First-principles data

Crystal & Space group & Case & experiment & Method & Remark & Result \\
\hline
TlSe-type TlInS2 & I4/mcm & - & TlInS2 (monoclinic layered, C2/c): smallest direct gap = 2.28 eV (300 K, optical measurements) & r2SCAN & - & calculated direct gap E$_g$,dir 1.243 eV \\
wurtzite CdS & No. 186 & [11$\bar{2}$0], [0001] shear strain component = +4.5% & unstrained CdS (P63mc): band gap = 2.4 eV (bulk) & PBE+D3(BJ) & - & calculated VBM–CBM gap 1.05 eV \\
AlB$_2$N$_2$P & No. 156 & - & - & PBEsol & doubtful & direction-averaged hole mass m$_h$ (harmonic mean) 0.372 mₑ \\
GaCr$_2$ & No. 139 & - & - & r2SCAN & without LO-TO splitting & highest phonon wavenumber at q = 0 (without LO–TO splitting) 380 1/cm \\
NiV$_6$Si & No. 200 & - & - & PW91 & doubtful: it includes the strain energy of another functional's geometry & enthalpy of formation -0.28 eV atom⁻¹ \\
Al$_2$Ga$_4$N$_3$As$_3$ & No. 156 & - & - & SevenNet-l3i5 (machine-learned potential) & - & mean atomic volume 16.9 A^3/atom \\
Al$_2$Ga$_3$InP$_2$As$_4$ & No. 1 & P1 site ordering, fraction of unlike pairs = 43% & - & PBEsol & - & calculated density 4.511 g/cm³; average nearest-neighbor distance 2.412 angstrom; lattice parameter along the a axis 6.939 angstrom; unit-cell parameter b 8.015 angstrom; c 10.58 angstrom \\
ordered Ge$_{1.5}$Si$_{1.5}$N$_4$ & No. 6 & under biaxial strain of +1.5% in the (100) plane & - & PBE & - & lattice parameter along the a axis 7.826 angstrom; unit-cell parameter b 3.060 angstrom; c 8.016 angstrom; calculated density 4.154 g/cm³; average nearest-neighbor distance 1.781 angstrom; smallest first-neighbour distance of germanium 1.834 angstrom \\
SnSiO4 & C2 & at 2 GPa & - & PBEsol & - & mean atomic volume 16.3 A^3/atom \\
AlCuPt & No. 44 & - & - & PET-OMat-S (machine-learned potential) & without LO-TO splitting & highest phonon wavenumber at q = 0 (without LO–TO splitting) 273 1/cm \\
Be2GaN2Cl & P-6m2 & - & - & PET-MAD-S 1.6+D3(BJ) (machine-learned potential) & - & mean atomic volume 9.7 A^3/atom \\
W$_3$NbS$_8$ & No. 187 & 0.5 GPa & - & GFN1-xTB (tight binding) & - & electronic density of states near the Fermi level (within about 0.4 eV) 0.257 states/eV per atom \\
Sn$_4$RuCo & No. 123 & - & - & r²SCAN+rVV10 & - & calculated VBM–CBM gap 0.00 eV \\
In$_2$NAs & No. 115 & 4 GPa & - & PBEsol & - & calculated VBM–CBM gap 0.00 eV \\
TaTi & No. 221 & - & - & SCAN & - & electronic density of states near the Fermi level (within about 0.2 eV) 1.895 states/eV per atom; Fermi velocity averaged over the Fermi surface 3.948 10⁵ m/s \\
TiZrBa$_2$O$_6$ & No. 123 & - & - & GLLB-SC & - & calculated direct gap E$_g$,dir 4.576 eV \\
ScLa & No. 123 & under biaxial strain of +1% in the (001) plane & - & PBEsol & - & mean atomic volume 28.8 A^3/atom \\
Ba2PbHf3O9 & P4/mmm & -1.5% biaxial strain in the (110) plane & - & PBE & - & lattice parameter along the a axis 4.177 angstrom; c 12.36 angstrom; calculated density 8.944 g/cm³; average nearest-neighbor distance 2.239 angstrom; smallest first-neighbour distance of lead 2.915 angstrom; largest Pb–ligand distance in the first coordination shell 2.991 angstrom \\
AlAs & No. 205 & - & AlAs (zinc blende, F-43m): highest zone-centre phonon = 363 cm⁻¹ (Raman) & AM05 & without LO-TO splitting & highest phonon wavenumber at q = 0 (without LO–TO splitting) 349 1/cm \\
Ta$_2$MgO$_6$ & No. 136 & +3.6% [001] uniaxial strain, lateral dimensions fixed & - & PBEsol & - & average nearest-neighbor distance 2.010 angstrom; smallest first-neighbour distance of tantalum 1.993 angstrom; largest Ta–ligand distance in the first coordination shell 2.021 angstrom \\
CuZnNi$_2$ & No. 225 & - & - & PBEsol & - & Poisson's ratio (Voigt–Reuss–Hill average) 0.345 \\
MnIrKAs$_2$ & No. 119 & - & - & PET-OMat-S (machine-learned potential) & - & bulk modulus K 39 GPa \\
Al$_4$CoIr & No. 65 & +1.5% [100] uniaxial strain, lateral dimensions fixed & - & PBEsol & - & average nearest-neighbor distance 2.485 angstrom; smallest first-neighbour distance of iridium 2.506 angstrom; largest Ir–ligand distance in the first coordination shell 2.749 angstrom \\
AlNdSi & No. 109 & under biaxial strain of -1.5% in the (001) plane & - & PET-OMat-S (machine-learned potential) & - & strain energy E$_s$ 4.473 meV/atom; average in-plane normal stress (+ tensile, − compressive) -2.244 GPa \\
BiTlS$_2$ & No. 166 & 1 GPa & BiTlS2 (R-3m) at ambient pressure: band gap = 0.4 eV & r2SCAN & - & calculated direct gap E$_g$,dir 0.647 eV \\
Hf$_2$ScKO$_6$ & No. 25 & - & - & r2SCAN & - & direction-averaged hole mass m$_h$ (harmonic mean) 1.831 mₑ \\
ordered Hf$_{1.5}$Zr$_{0.5}$V & No. 227 & - & - & PBE & - & mean atomic volume 19.3 A^3/atom \\
AlInCO & No. 156 & under biaxial strain of -2.4% in the (0001) plane & - & PET-OMAD-S (machine-learned potential) & - & mean atomic volume 13.3 A^3/atom \\
Mg2HfTiO6 & I4mm & - & - & PBEsol & - & average electron effective mass 0.48 mₑ \\
Mo$_2$ZrO$_8$ & - & 2D sheet, +2% equibiaxial in-plane strain & - & HSE06@PBE & - & conduction band minimum below the vacuum level 4.85 eV \\
LiSbTe$_2$ & No. 164 & ε_[0001] = -2%, uniaxial & - & r2SCAN & - & mean atomic volume 28.4 A^3/atom \\
AlInO$_3$ & No. 146 & - & - & SevenNet-0+D3(BJ) (machine-learned potential) & - & G$_{Hill}$ 75.46 GPa; VRH-averaged elastic modulus E 198.4 GPa; maximum zone-centre vibrational frequency of the computational cell 668.3 1/cm; total energy with respect to the R32 configuration with 75% unlike-atom pairs 1.733 meV/atom; Poisson's ratio (Voigt–Reuss–Hill average) 0.315; v$_L$ (polycrystal) 6.860 km/s \\